First-principles data

| Formula | Space group | Case | Method | Result | measured |
|---|---|---|---|---|---|
| monoclinic NSbSe | P2<sub>1</sub>/c | - | HSE06+D3(BJ) | computed minimum direct band gap 1.700 eV | - |
| orthorhombic InN<sub>3</sub>W | Pmc2<sub>1</sub> | +1% isotropic strain within the (001) plane | HSE | computed minimum direct band gap 2.011 eV; median optical transition energy E<sub>med</sub> 4.748 eV | - |
| BeHgZn2Te2Se2 | P1 | - | GGA-PBEsol | computed minimum direct band gap 0.986 eV | - |
| C2H5N3O3 | Cc | at 4 GPa | HISS | computed minimum direct band gap 5.261 eV | - |
| monoclinic C<sub>2</sub>H<sub>6</sub>Zn | P2<sub>1</sub>/c | at 1 GPa | DD-RSH-CAM | computed minimum direct band gap 7.163 eV | - |
| monoclinic C<sub>3</sub>Ge<sub>2</sub>InNSi | Pm | - | HISS+SOC | computed minimum direct band gap 4.215 eV; hole effective mass (harmonic mean over directions) 0.503 m0; G<sub>Hill</sub> 145.7 GPa; Young's modulus (Voigt–Reuss–Hill average) 353.0 GPa; Poisson's ratio (Hill) 0.212; hardness (Vickers, empirical estimate) 21.99 GPa | - |
| monoclinic PtSe<sub>3</sub>Sn | C2/m | - | MS0 | computed minimum direct band gap 1.056 eV | - |
| tetragonal GeN<sub>8</sub>PbSi<sub>4</sub> | I-4 | shear strain of +4.5% between the [100] and [001] directions | HSE | computed minimum direct band gap 3.467 eV; E<sub>strain</sub> 10.96 meV per atom; shear stress σ<sub>s</sub> 7.164 GPa | - |
| orthorhombic strontium indate | Ama2 | - | GGA-PBEsol | computed minimum direct band gap 1.302 eV | SrIn2O4 (tunnel structure, Pnma): band gap 3.6 eV |
| 6H-zinc sulfide | P6<sub>3</sub>mc | under uniaxial strain of +3% in the [11-20] direction, other dimensions fixed | MGGAC | computed minimum direct band gap 3.104 eV | unstrained ZnS (6H, P63mc): band gap 3.84 eV |
| Zn2SnGeN4 | Pmn21 | +0.75% biaxial strain in the (010) plane | HSE | computed minimum direct band gap 1.954 eV; E<sub>strain</sub> 1.368 meV per atom; average in-plane stress (σ<sub>xx</sub> + σ<sub>yy</sub>)/2 (tensile > 0) 2.513 GPa | - |
| triclinic C<sub>7</sub>H<sub>6</sub>N<sub>4</sub>S | P-1 | - | r2SCAN+D3(BJ) | computed minimum direct band gap 2.212 eV | - |
| monoclinic CsGeH | P2<sub>1</sub>/m | - | HSE03 | computed minimum direct band gap 1.279 eV | - |
| CaGeS2 | Fd-3m | - | DD-PBE0 | computed minimum direct band gap 2.657 eV; median optical transition energy E<sub>med</sub> 5.052 eV | - |
| monoclinic lithium lutetium fluoride | P2/c | - | HSE06@PBE | computed minimum direct band gap 10.08 eV | LiLuF4 (scheelite, I41/a): band gap 11.0 eV |
| rhombohedral Pb<sub>4</sub>Se<sub>2</sub>SnTe<sub>3</sub> | R3m | at 4 GPa | r²SCAN | computed minimum direct band gap 0.427 eV | - |
| rhombohedral F<sub>6</sub>MgNa<sub>2</sub>Zn | R3 | - | GW (G0W0 from PBEsol) | computed minimum direct band gap 9.256 eV | - |
| monoclinic AsB<sub>2</sub>P | Cm | - | HSE | computed minimum direct band gap 2.114 eV | - |
| rhombohedral C<sub>2</sub>InKO<sub>6</sub> | R-3 | - | HSE | computed minimum direct band gap 6.043 eV; median optical transition energy E<sub>med</sub> 13.59 eV | - |
| orthorhombic strontium peroxide | Pnma | - | GGA-PBEsol | computed minimum direct band gap 2.951 eV | - |
| Ga2Al2PAs3 | P3m1 | -1% uniaxial strain along [0001] | GGA-PBEsol | computed minimum direct band gap 1.027 eV | - |
| tetragonal barium copper sulfur fluoride | P4/nmm | - | PBE0 | computed minimum direct band gap 3.466 eV | band gap 3.2 eV (optical measurement) |
| monoclinic MgNa<sub>4</sub>Se<sub>6</sub>Si<sub>2</sub> | C2 | under uniaxial strain of -3% in the [100] direction, other dimensions fixed | B1WC | computed minimum direct band gap 3.805 eV | unstrained MgNa4Se6Si2 (C2): band gap 2.85 eV (UV-vis-NIR diffuse reflectance) |
| tetragonal CrKLiO<sub>4</sub> | I-4 | +1% isotropic strain within the (001) plane | GGA-PBEsol | computed minimum direct band gap 3.064 eV | - |